DFT results

AlBN2 [P3m1, no. 156], lead substitutional on aluminum (Pb_Al), 1/9 substitution
functional: vdW-DF-C09
remark: doubtful: it includes the strain energy of another functional's geometry
substitutional energy: 9.07 eV

Sr2TiSnO6(100) [I4/m, no. 87], d_slab = 5.6 Å
functional: DFT (r2SCAN)
calculated direct gap Eg,dir: 3.678 eV

WS2 [P63/mmc]
functional: hybrid DFT (HSE06)
calculated band gap: 1.45 eV
lab value: band gap 1.35 eV (2H)

InGaS3(11-20) [R3c, no. 161], d_slab = 9.5 Å
functional: HSE06@PBE
electron affinity (EA): 5.16 eV

ZrHf3O8 [P2/m, no. 10]
functional: DFT-PBE
calculated largest Eg near the Fermi energy: 3.653 eV
calculated ε(lowest unoccupied) − ε(highest occupied): 3.653 eV

Rb2O6IBr [R3m, no. 160]
functional: SevenNet-l3i5 (machine-learned potential)
compression modulus: 17 GPa

zincblende magnesium telluride
functional: PBE+D3
hole effective mass (harmonic mean over directions): 0.422 mₑ

GeSi3O8 [Cmmm, no. 65], neutral lithium interstitial (Li_i), periodic cell with 24 atoms
functional: PW91
calculated largest Eg near the Fermi energy: 3.753 eV
calculated ε(lowest unoccupied) − ε(highest occupied): 0.000 eV